Computed values

formula & space group & system & functional & remark & result & experiment \\
\hline
CdHg2Zn2Se5 & I-4m2 & -1% biaxial strain in the (001) plane & Stillinger-Weber (force field) & without LO-TO splitting & highest zone-center phonon 321 cm⁻¹ & - \\
rhombohedral ordered Ge0.375Si0.625 & R3m & - & Tersoff (force field) & - & lowest optical phonon at the zone centre (negative if imaginary) 78.86 cm⁻¹ & - \\
monoclinic scandium orthovanadate & P2/c & - & HSE & - & volume 10.2 Å³ per atom & ScVO4 (I41/amd): volume = 11.79 Å³/atom (296 K, diffraction) \\
trigonal LaPtBiO6 & P312 & - & r²SCAN & - & volume 14.6 Å³ per atom & - \\
Cs2K2Mg4SbAs3 & I4mm & -1.5% biaxial strain in the (001) plane & r²SCAN & - & energy relative to the unstrained cell 2.402 meV/atom; mean in-plane stress, positive in tension -0.843 GPa & - \\
GaAlAs2 & Pmm2 & - & HSE & - & calculated band gap 2.01 eV & - \\
tetragonal TaGeSi & I4mm & - & r²SCAN & - & volume 15.3 Å³ per atom & - \\
monoclinic ordered CsK0.5Rb0.5AuP & Pm & - & HSE & - & formation energy -0.47 eV per atom & - \\
rhombohedral ordered NbGe0.5Sn0.5 & R-3m & in the Pb2GeSn lattice & GGA-PBEsol & - & density of states within about 0.2 eV of the Fermi level 1.204 states/eV per atom & - \\
orthorhombic AuSbS3 & Cmc2_1 & - & rVV10 & - & lowest optical phonon at the zone centre (negative if imaginary) 10.10 cm⁻¹ & - \\
CaCu4P2 & R-3m & - & r²SCAN+SOC & - & volume 14.7 Å³ per atom & - \\
Zr3AgAu5Al3 & Imm2 & - & GGA-PBEsol & - & lowest optical phonon at the zone centre (negative if imaginary) 25.21 cm⁻¹ & - \\
hexagonal ordered SrAg4Zn0.5Hg0.5 & P-6m2 & - & LDA & - & formation energy -0.21 eV per atom & - \\
trigonal RbNaPtC2 & P3m1 & - & HSE & - & calculated band gap 1.33 eV & - \\
tetragonal YZn2Ge & P4/mmm & - & PET-OMAD-S (machine-learned potential) & - & elastic constant C44 51.24 GPa; Poisson's ratio (Hill average) 0.240; longitudinal speed of sound in a polycrystal 4.644 km/s; transverse speed of sound in a polycrystal 2.717 km/s; elastic Debye temperature 341.2 K & - \\
FeBiTe & P21/c & - & PET-OMat-S (machine-learned potential) & - & bulk modulus 88 GPa & - \\